At the PET-OMat-S (machine-learned potential) level, trigonal barium silicide (-1.2% strain applied along the [0001] axis) shows a mean atomic volume of 26 Å³ per atom. In the lab, unstrained BaSi2 (P-3m1) shows a volume of 25.20 Å³/atom (diffraction).
According to vdW-DF3-opt1, matlockite PbFCl has a mean atomic volume of 20 Å³ per atom. In the lab, PbFCl (P4/nmm) shows a volume of 20.40 Å³/atom (diffraction).
At the DFT-LDA level, L12 TiIr$_3$ (space group No. 221) ((001)-plane biaxial strain: +1%) shows a mean atomic volume of 14 Å³ per atom. In the lab, unstrained TiIr3 (Pm-3m) shows a volume of 14.21 Å³/atom (diffraction).
At the r2SCAN meta-GGA level, MgSnO$_3$ (magnesium metastannate) (space group No. 11) (-1.6% strain applied along the [010] axis) shows a mean atomic volume of 13 Å³ per atom.